First-principles data

In<sub>2</sub>GaAlP<sub>4</sub> (Cm), ε<sub>biax</sub> = -2% in the (001) plane by PBEsol => V/N 22.2 Å^3/atom
TaRuIrCo (Pmmm), uniaxially strained by -0.8% along [100] by PET-OMat-S (machine-learned potential) => V/N 14.0 Å^3/atom
Pt<sub>6</sub>GeSi<sub>2</sub> (P31m) by r2SCAN+rVV10 => V/N 15.0 Å^3/atom
BP (boron monophosphide), 2D slab by RPBE => computed electronic band gap 0.96 eV
GeTaCSn (P3m1) by r²SCAN => DOS within ~0.2 eV of E<sub>F</sub> 0.461 states/eV per atom
HfTi<sub>3</sub>O<sub>8</sub> (P2), uniaxially strained by +2% along [001], zero transverse strain by GFN1-xTB (tight binding) => computed electronic band gap 1.78 eV
SnSiO<sub>4</sub> (F-43m) by PBEsol => V/N 22.5 Å^3/atom
SiSn (R-3m) by GFN1-xTB (tight binding) => elastic stiffness constant C<sub>44</sub> 21.05 GPa
CuAlO<sub>2</sub> (copper aluminum dioxide) (P4mm) by PBE (remark: doubtful; without LO-TO splitting) => top zone-centre optical mode 827 1/cm [measured: CuAlO2 (delafossite, R-3m): highest zone-centre phonon 767 cm⁻¹ (powder, Raman spectroscopy)]
GaAlSb<sub>2</sub> (P3m1) by PET-OMAD-S (machine-learned potential) (remark: without LO-TO splitting) => top zone-centre optical mode 310 1/cm
IrCu (P-6m2), uniaxially strained by -2.25% along [1-100] by PBEsol => V/N 12.9 Å^3/atom
Na<sub>3</sub>BS<sub>3</sub> (sodium orthothioborate) (C2/c), sheared by +4.5% between the [001] and [010] axes by SevenNet-0 (machine-learned potential) => strain-induced change in total energy 0.996 meV/atom, σ<sub>shear</sub> 0.341 GPa
body-centered cubic columbium, at a pressure of 2 GPa by SCAN => DOS within ~0.2 eV of E<sub>F</sub> 1.453 states/eV per atom, average electron speed at the Fermi level 5.844 10⁵ m/s
B2 RuTi (Pm-3m) by PBE (remark: without LO-TO splitting) => top zone-centre optical mode 222 1/cm
Pb<sub>3</sub>ZrTi<sub>2</sub>O<sub>9</sub> (P-3m1) by PBE => B<sub>0</sub> 118 GPa
HfZrTi2N4 (Cmmm), +1.5% biaxial strain in the (001) plane by r²SCAN => longest Zr–X distance (X = first-shell neighbor) 2.265 Å, (001) out-of-plane strain -0.933 %